First-principles data

formula  symmetry  case  method  remark  result  measured
Sr3Nb2O7(103) slab  No. 139  -  r²SCAN  -  γ_surf 1.11 J m-2  -
RbPO3  No. 62  -  DD-RSH-CAM  -  theoretical DD-RSH-CAM band gap 9.97 eV  -
Co2(HPO2S)(HPO3)·2H2O  Pca21  -  r2SCAN+rVV10  -  incompressibility 45 GPa  -
CaRhSn2(010) slab  No. 63  -  r²SCAN  -  γ_surf 0.71 J m-2  -
BaNbS3  No. 194  neutral vacancy on the S sublattice (VS)  r²SCAN  -  net moment change per monovacancy (ΔM_vac) 0.00 μ_B  -
ordered LiTe0.5S1.5(011) slab  No. 14  -  r²SCAN  -  γ_surf 0.20 J m-2  -
ThAl3(20-21) slab  No. 194  -  r²SCAN  -  γ_surf 1.28 J m-2  -
BaCu2Se2  Pnma  -  r2SCAN+rVV10  -  formation energy from the elements -1.06 eV atom⁻¹  -
Co2SbO6  No. 162  -  r2SCAN+rVV10  -  incompressibility 258 GPa  -
Cu3Au-type NbIr3  -  -  r²SCAN  -  net spin moment 0.00 μB/atom  -
PdAu2Te6(0001) slab  No. 162  -  r2SCAN+rVV10  -  γ_surf 0.42 J m-2  -
Ca3UO6(11-20) slab  No. 148  -  r²SCAN  -  γ_surf 1.03 J m-2  -
Y2IrTe  No. 166  -  r2SCAN+rVV10  -  cell volume per atom 26.2 Å3/atom  -
MgCoO2(001) slab  No. 123  -  r2SCAN+U+rVV10  -  γ_surf 1.24 J m-2  -
Ta3AlC(130) slab  No. 63  -  r²SCAN  on (130), next to Al and Ta  final-state energy for H2 dissociation onto adjacent sites (r2SCAN) -1.90 eV  -
Sr3(AsO4)2  R-3m  -  r²SCAN  -  net spin moment 0.00 μB/atom  -
zincblende InP  -  -  HSE  -  theoretical min. direct gap 1.36 eV; theoretical band gap in the presence of spin-orbit coupling 1.32 eV  band gap = 1.42 eV (zincblende), band gap = 1.35 eV (sphalerite, at Γ)
LaHSiO3  P-62c  -  r2SCAN+U, at the ground state's structure  -  estimated energy separation from the Ce³⁺ 5d state to the conduction band minimum 0.56 eV  -
Ti8Nb2CrSb5  No. 97  -  r²SCAN  -  proportion of the equilibrium crystal habit covered by {001} faces 4.4 %  -
Zr2SnO5  No. 59  -  G₀W₀@r2SCAN (with r2SCAN's spin-orbit coupling added)  -  theoretical minimum direct band gap (G0W0+SOC) 4.05 eV; theoretical minimum direct gap minus fundamental gap from G0W0 with spin-orbit coupling 0.14 eV  -
Fe5Ga3(221) slab  No. 65  -  r²SCAN  on (221), nearest to Fe  r²SCAN barrier height Eb for dissociative chemisorption of gaseous H2 0.01 eV; r2SCAN saddle-point energy for H2 dissociation 0.01 eV  -
NiCoTe2  P-3m1  -  r²SCAN  -  density ρ 8.32 g/cc; decomposition energy (negative if stable) 114 meV per atom; crystal binding energy relative to isolated atoms 3.55 eV atom⁻¹; density of states at the Fermi level 0.74 per eV per atom  -
alpha-La2S3(100) slab  -  -  r²SCAN  on (100), next to La and S  energy barrier for N2 dissociation from the molecularly adsorbed state (r²SCAN) 4.76 eV; r²SCAN barrier height Eb for dissociative chemisorption of gaseous N2 4.54 eV; final-state energy for N2 dissociation onto adjacent sites (r2SCAN) 4.15 eV; r2SCAN saddle-point energy for N2 dissociation 4.540 eV  -
Ag2BeSiSe4  No. 82  -  r2SCAN+rVV10  -  proportion of the equilibrium crystal habit covered by {001} faces 1.3 %  -